Simulation summary

At the r²SCAN+rVV10 level, BiSr3S4 (space group I4/mmm, no. 139) shows an absorption of a small sphere in water (400 to 700 nm) of 15 μm²/μm³ and an absorption of a small sphere in water (700 to 1350 nm) of 24 μm²/μm³.

According to r²SCAN+U, PuAg3Cl6 (space group R-3, no. 148) has an other spins edge below the valence band top of 0.57 eV and an other spins edge above the conduction band bottom of 1.04 eV.

At the r2SCAN level, CuSrF6 (space group P-1, no. 2) shows a hole mass (at 12° from [111]) of 4.0 m_e and a hole mass (at 14° from [1−10]) of 12 m_e.

At the r2SCAN level, ZnMgYCa (space group P4mm, no. 99) shows a wavelength (dip in reflectance) of 460 nm and a reflectance (dip in reflectance) of 50 %.

At the r2SCAN level, NpCdErO6 (space group P42nm, no. 102) shows an electron density of states mass of 40 m_e, an effective density of conduction states at 300 K of 6.4e+21 per cm³, a distance to the next conduction band of 0.00 eV, a hole mass of 4.1 m_e, a hole density of states mass of 7.0 m_e and an effective density of valence states at 300 K of 4.6e+20 per cm³.

According to r2SCAN, Zr2TaAl (space group Pmmm) has a mean Bader basin volume (Zr) of 16.9 Å³, a mean Bader basin volume (Ta) of 24.8 Å³ and a mean Bader basin volume (Al) of 21.4 Å³.

According to r2SCAN, Np2Ag3LiS6 (space group C2/m, no. 12) has an electron effective mass of 13.00 electron masses.

According to r2SCAN, AgLi2P2O7 (space group C2/c, no. 15) has a formation energy of -2.10 eV per atom.

According to r²SCAN+rVV10, Ba3Au4Bi4 (space group Immm) has an electrons per atom (filled shells, Bi 6p) of 4.0 and a band centre from the Fermi level (filled shells, Bi 6p) of -2.97 eV.

According to r2SCAN, Fe5V3B2 (space group P4/mbm, no. 127) has a magnetic moment of 0.11 μB per atom.

According to r2SCAN, Sn4Cu4Y3 (space group Immm, no. 71) has a plasma frequency of 3.15 eV, a rms Fermi velocity of 6.45 ×10⁵ m/s, a resistivity times mean free path of 33.8 ×10⁻¹⁶ Ω m², a lowest plasma frequency of 2.50 eV, a highest plasma frequency of 3.81 eV and a resistivity times mean free path along best axis of 24.3 ×10⁻¹⁶ Ω m².

According to r²SCAN+rVV10 shifted to the HSE06 gap, K3SnIrCl8 (space group Pmn21) has a refractive index at long wavelengths of 1.84, an electronic permittivity of 3.38, a refractive index at 589 nm of 1.89, a birefringence at long wavelengths of 0.067, a birefringence at 589 nm of 0.093 and a Abbe number of 23.

At the r2SCAN level, Al2Ga2Sb2O9 (space group Pbam, no. 55) shows an electron mass (along c) of 0.50 m_e, an electron mass (along a) of 0.54 m_e and an electron mass (along b) of 1.4 m_e.

At the r2SCAN level, triclinic potassium gadolinium molybdate shows a quadrupole coupling size (Gd) of 170 MHz and a highest NQR line (Gd) of 90.2 MHz.

According to r²SCAN+U, Ce2LaO4I (space group P4/mmm, no. 123) has an other spins edge below the valence band top of 2.75 eV and an other spins edge above the conduction band bottom of 0.03 eV.

According to r2SCAN, Ni3TaSe4 (space group P-43m, no. 215) has a site moments (Ni) of 0.80 μB and a site moments (Se) of 0.10 μB.

At the r2SCAN level, HgRb2F6 (space group Fm-3m, no. 225) shows an electron density of states mass of 3.9 m_e, an effective density of conduction states at 300 K of 1.9e+20 per cm³, a distance to the next conduction band of its spin of 0.13 eV, a hole mass of 7.1 m_e, a hole density of states mass of 7.7 m_e and an effective density of valence states at 300 K of 5.3e+20 per cm³.

At the r²SCAN+rVV10 level, KH7C3O3 (space group C2/m, no. 12) shows a volume of 8.5 Å³ per atom. Experimentally, KH7C3O3 (C2/m) has a volume of 8.87 Å³/atom (173 K, diffraction).

According to r²SCAN+rVV10, C14H11Cl3N4O2 (space group P-1, no. 2) has an electron effective mass of 13.00 electron masses.

At the r2SCAN level, YNiSn2 (space group Immm) shows a unscreened plasma energy of free electrons of 3.81 eV, a least unscreened plasma energy over polarisations of 2.80 eV, a lowest plasmon of 14.50 eV, a sunlight absorbed by an opaque piece of 46 %, a daylight through a 10 nm film of 23 % and a width of hyperbolic range of 0.00 eV.

According to r²SCAN+rVV10, Zr3NbTe8 (space group R-3m) has an interband ε2 (0.5 eV) of 19, an interband ε2 (0.75 eV) of 11, an interband ε2 (1 eV) of 17, an interband ε2 (1.25 eV) of 14, an interband ε2 (1.5 eV) of 11 and an interband ε2 (2 eV) of 4.7.

According to r²SCAN+rVV10, the Mössbauer hyperfine parameters of 119Sn in SnInSb (space group P3m1, no. 156) has an isomer shift against CaSnO3 or SnO2 (Sn) of 2.53 mm/s, a quadrupole splitting (Sn) of 0.24 mm/s, a field gradient Vzz (Sn) of -2.92 ×10²¹ V/m² and a field gradient's asymmetry (Sn) of 0.00.

At the r²SCAN+rVV10 shifted to the HSE06 gap level, TlPuCl4 (space group C2/c) shows a refractive index at 589 nm (nearly perpendicular to the ab plane) of 1.81, a refractive index at 589 nm (along b) of 1.83 and a refractive index at 589 nm (at 9° from a) of 1.86.

At the r²SCAN+rVV10 level, HfDy3Rb3Se8 (space group R-3m, no. 166) shows a formation energy of -1.94 eV per atom.

According to r²SCAN+U, Mg4W2O9 (space group C2/c) has a mean Bader basin volume (Mg) of 4.7 Å³, a mean Bader basin volume (W) of 9.9 Å³ and a mean Bader basin volume (O) of 13.5 Å³.

At the HSE06 level, C30H22N2 (space group P-1, no. 2) shows a computed band gap of 2.84 eV.

At the r2SCAN level, Cu5Ge2 (space group R-3m) shows a plasma frequency of 7.51 eV, a rms Fermi velocity of 9.77 ×10⁵ m/s, a resistivity times mean free path of 8.66 ×10⁻¹⁶ Ω m², a lowest plasma frequency of 7.07 eV, a highest plasma frequency of 7.73 eV and a resistivity times mean free path along best axis of 8.23 ×10⁻¹⁶ Ω m².

According to r²SCAN+rVV10, AlIn2AsSe3 (space group Cm, no. 8) has a nearest neighbours (Al–Se) of 2.32 Å, a nearest neighbours (Al–As) of 2.47 Å and a nearest neighbours (In–Se) of 2.52 Å.

According to r2SCAN, C14H12Br2N2Pb (space group C2/c, no. 15) has a r2SCAN gap without the coupling of 2.45 eV.

According to r²SCAN + SOC, RuMnCrV (space group F-43m, no. 216) has an orbital moments (spins along a, V) of -0.018 μB, an orbital moments (spins along a, Cr) of -0.005 μB, an orbital moments (spins along a, Mn) of 0.010 μB and an orbital moments (spins along a, Ru) of -0.012 μB.

At the r2SCAN level, Li6OF4 (space group Cmcm, no. 63) shows an energy above hull of 61 meV/atom, a cohesive energy of 4.22 eV/atom and a density of 2.47 g/cm³.

At the r2SCAN level, AgCoLa2C (space group P4/mmm, no. 123) shows a permittivity at 633 nm (ε1) of 0.08 and a permittivity at 633 nm (ε2) of 17.